Calculated properties

PBEsol gives Ga$_{2}$NAs (#160) (shear strain of +2.25% between the [11$\bar{2}$0] and [0001] directions) a density of states within about 0.2 eV of the Fermi level of 0.141 states/eV per atom, an energy relative to the unstrained cell of 1.064 meV/atom and a shear stress of 0.888 GPa.

PBEsol predicts that ordered Hf$_{0.4}$Ti$_{0.6}$N (#71) ((001) plane strained biaxially by +0.8%) has a density of states within about 0.2 eV of the Fermi level of 0.378 states/eV per atom, an energy relative to the unstrained cell of 2.275 meV/atom and a mean in-plane stress, positive in tension of 4.407 GPa.

PBEsol gives RuNiGe$_{4}$ (#166) (+3% equibiaxial strain in (11$\bar{2}$0), other strain components zero) a density of states within about 0.2 eV of the Fermi level of 0.537 states/eV per atom, an energy relative to the unstrained cell of 23.06 meV/atom and a mean in-plane stress, positive in tension of 7.504 GPa.

PBE+D3(BJ) predicts that TaTiS$_{3}$Te (#156) has a density of states within about 0.2 eV of the Fermi level of 0.798 states/eV per atom.

PBE gives Pd$_{2}$Ni$_{2}$GeSi$_{3}$ (#6) a density of states within about 0.2 eV of the Fermi level of 0.337 states/eV per atom.

optB86b-vdW gives a nanosheet of ReMo2WS8 a density of states within about 0.2 eV of the Fermi level of 0.389 states/eV per atom.

rSCAN predicts that RhCo (R-3m) has a density of states within about 0.2 eV of the Fermi level of 1.054 states/eV per atom, a mean Fermi velocity of 4.157 10⁵ m/s, a spin polarisation near the Fermi level of -61.96 % and a largest spin moment on one atom of 2.105 μB.

GFN1-xTB (tight binding) gives Si$_{3}$C (#160) (remark: doubtful: it relaxed to a cell whose proportions differ from the given one's by over 8%) a density of states within about 0.2 eV of the Fermi level of 0.105 states/eV per atom.

PBEsol gives Ti$_{4}$HCl (#10) a density of states within about 0.2 eV of the Fermi level of 0.952 states/eV per atom.

PBEsol gives Pd$_{3}$In (#221) a density of states within about 0.2 eV of the Fermi level of 0.796 states/eV per atom, a mean Fermi velocity of 3.564 10⁵ m/s, a shear modulus (Hill average) of 48.60 GPa, a Young's modulus (Hill average) of 133.3 GPa, an energy relative to the I4/mmm (form 1) structure of 27.60 meV/atom and a Poisson's ratio (Hill average) of 0.371.

When unstrained Co0.5Pd0.5 (alloy, Fm-3m) is measured, the ordered moment is 1.97 μB (for Co, magnetic diffuse neutron scattering). LAK gives CoPd (#187) (in the CoCu lattice) a density of states within about 0.2 eV of the Fermi level of 0.741 states/eV per atom, a mean Fermi velocity of 4.385 10⁵ m/s, a spin polarisation near the Fermi level of -70.29 % and a largest spin moment on one atom of 2.030 μB.

PBE gives GdFePt (#74) ((001) plane strained biaxially by +1.2%) a density of states within about 0.2 eV of the Fermi level of 0.866 states/eV per atom, a spin polarisation near the Fermi level of -49.68 %, a largest spin moment on one atom of 6.655 μB, an energy relative to the unstrained cell of 2.917 meV/atom and a mean in-plane stress, positive in tension of 2.190 GPa.

PBEsol predicts that Ga$_{2}$NP (#123) has a density of states within about 0.2 eV of the Fermi level of 0.392 states/eV per atom and a mean Fermi velocity of 5.723 10⁵ m/s.

PBE predicts that GeNbO$_{3}$ (#38) has a density of states within about 0.2 eV of the Fermi level of 0.370 states/eV per atom.

rSCAN predicts that RuIr$_{2}$Si$_{6}$ (#164) has a density of states within about 0.2 eV of the Fermi level of 0.449 states/eV per atom.

AM05 gives LaHgAl3 (I4mm) (remark: doubtful) a density of states within about 0.2 eV of the Fermi level of 0.378 states/eV per atom.

LDA gives Zr6MnTe2 (P-62m) a density of states within about 0.2 eV of the Fermi level of 0.835 states/eV per atom, a spin polarisation near the Fermi level of -15.65 % and a largest spin moment on one atom of 1.618 μB.

PBE gives CaF2-type CoSi$_{2}$ a density of states within about 0.2 eV of the Fermi level of 0.354 states/eV per atom and a mean Fermi velocity of 7.292 10⁵ m/s.

rev-vdW-DF2 gives Si$_{2}$CGe (#156) a density of states within about 0.2 eV of the Fermi level of 0.248 states/eV per atom and a mean Fermi velocity of 5.436 10⁵ m/s.

PBEsol gives FeCoB$_{2}$ (#26) ((001) plane strained biaxially by -1.2%) a density of states within about 0.2 eV of the Fermi level of 0.569 states/eV per atom, a spin polarisation near the Fermi level of -59.19 %, a largest spin moment on one atom of 1.040 μB, an energy relative to the unstrained cell of 3.302 meV/atom and a mean in-plane stress, positive in tension of -5.818 GPa.

LDA predicts that MoAg (#65) (uniaxial strain ε = -2.4% along [100]) has a density of states within about 0.2 eV of the Fermi level of 0.652 states/eV per atom and a mean Fermi velocity of 5.852 10⁵ m/s.

vdW-DF-C09 predicts that 1T-PtSe$_{2}$ (#164) has a density of states within about 0.2 eV of the Fermi level of 0.270 states/eV per atom, a mean Fermi velocity of 4.372 10⁵ m/s, a shear modulus (Hill average) of 33.19 GPa, a Young's modulus (Hill average) of 84.82 GPa, an elastic constant C11 of 174.1 GPa and an elastic constant C12 of 63.79 GPa.

MS2 predicts that Si$_{5}$CGe$_{4}$ (#160) (under uniaxial strain of +2% in the [0001] direction, other dimensions fixed) has a density of states within about 0.2 eV of the Fermi level of 0.040 states/eV per atom.

PBEsol predicts that rock-salt NbC (Fm-3m) (-1.5% biaxial strain in the (111) plane) has a density of states within about 0.2 eV of the Fermi level of 0.355 states/eV per atom, a mean Fermi velocity of 8.219 10⁵ m/s, an energy relative to the unstrained cell of 9.436 meV/atom and a mean in-plane stress, positive in tension of -9.317 GPa.

revTPSS predicts that LiHgB2 (P-6m2) (at 6 GPa) has a density of states within about 0.2 eV of the Fermi level of 0.294 states/eV per atom and a mean Fermi velocity of 6.398 10⁵ m/s.

PBEsol gives a nanosheet of TaVAs2Br2 a density of states within about 0.2 eV of the Fermi level of 0.713 states/eV per atom, a spin polarisation near the Fermi level of -33.72 % and a largest spin moment on one atom of 0.725 μB.

optB86b-vdW gives MoReS$_{4}$ (#187) (pressure: 1 GPa) a density of states within about 0.2 eV of the Fermi level of 0.578 states/eV per atom, a spin polarisation near the Fermi level of 15.67 % and a largest spin moment on one atom of 0.372 μB.

PBE gives TaNbVN$_{3}$ (#156) (uniaxial strain ε = -1.5% along [0001]) a density of states within about 0.2 eV of the Fermi level of 0.144 states/eV per atom.

LDA predicts that IrNi$_{3}$Si$_{4}$ (#6) has a density of states within about 0.2 eV of the Fermi level of 0.276 states/eV per atom.

r2SCAN gives Ti2CSn MAX phase (P63/mmc) (remark: doubtful: the k-mesh, or the interpolation on it, may be too coarse) a density of states within about 0.2 eV of the Fermi level of 0.441 states/eV per atom.

r2SCAN gives orthorhombic IrSi a density of states within about 0.2 eV of the Fermi level of 0.382 states/eV per atom.

PBE predicts that Ta$_{2}$NbRu$_{3}$ (#123) (-3% equibiaxial strain in (001), other strain components zero) has a density of states within about 0.2 eV of the Fermi level of 0.855 states/eV per atom, an energy relative to the unstrained cell of 51.65 meV/atom and a mean in-plane stress, positive in tension of -17.70 GPa.